Computed values

Calculations on CuBiSrO3 (Cmcm) with mBJ yield a calculated bandgap of 1.63 eV.
Calculations on wurtzite InAs (P63mc) with LAK yield a volume per atom of 30.0 Å^3/atom. In the lab, InAs (F-43m) shows a volume of 27.79 Å³/atom (diffraction).
Calculations on CsGeI3 (P4/mbm) with DFT-PBEsol (remark: doubtful: it includes the strain energy of another functional's geometry) yield a formation energy of -1.02 eV/atom.
Calculations on Cd2AsBr (R-3m) (with the lattice vectors of Cd2AsI) with DFT (LDA) yield an electronic density of states near the Fermi level (within about 0.2 eV) of 0.226 states/eV per atom and a mean carrier speed at the Fermi energy of 6.286 10⁵ m/s.
Calculations on AlNiCoIr (F-43m) with DFT-PBE yield a volume per atom of 12.5 Å^3/atom.
With DFT-PBE, we obtain for Sn2GeSi (C2/m) (+1.5% biaxial strain in the (100) plane) a calculated bandgap of 0.00 eV.
Calculations on GeSc2SeTe3 (Imm2) (+4.5% (100) biaxial strain) with AM05 yield an orientationally averaged effective hole mass (harmonic average) of 0.262 m₀.
Calculations on V2Ta3N5 (Amm2) with MACE-MPA-0 (machine-learned potential) (remark: without LO-TO splitting) yield a top zone-centre optical mode of 501 1/cm.
With rVV10, we obtain for WMoSTe3 (P3m1) (+2.4% uniaxial strain along [1-100], other dimensions held) a lowest zone-center optical phonon frequency (negative if imaginary) of 21.67 1/cm.
With GFN1-xTB (tight binding), we obtain for B2NP (P-6m2) a volume per atom of 13.0 Å^3/atom.
With DFT-PBEsol, we obtain for SmRuSi (P4/nmm) (+2.4% biaxial strain in the (001) plane) an electronic density of states near the Fermi level (within about 0.2 eV) of 3.652 states/eV per atom, a spin polarisation near the Fermi level of 92.11 %, a highest spin moment of any atom of 5.496 Bohr magnetons, an energy difference ΔE with respect to the unstrained lattice of 13.64 meV/atom and a mean in-plane stress (negative in compression) of 4.837 GPa.
With DFT-PBEsol, we obtain for Ni3FeSi4 (R3) a formation energy of -0.60 eV/atom.